DFT results

formula; space group; case; method; remark; result; observed
TcPt₃O₆; Cmmm, orthorhombic; -; HSE; -; DOS near EF (about ±0.2 eV) 0.169 states/eV per atom; -
In₂Ge; Fm3̄m, cubic; -; WC; doubtful; DOS near EF (about ±0.2 eV) 0.233 states/eV per atom; -
SiSe₂; Ibam, orthorhombic; under 4 GPa; HSE06+D3; -; atomic volume 23.7 Å³ per atom; SiSe2 (Ibam) at ambient pressure: volume 28.25 Å³/atom (diffraction)
V₂Re₂C₃; C2/m, monoclinic; -; PET-OMat-S (machine-learned potential); -; formation energy -0.13 eV per atom; -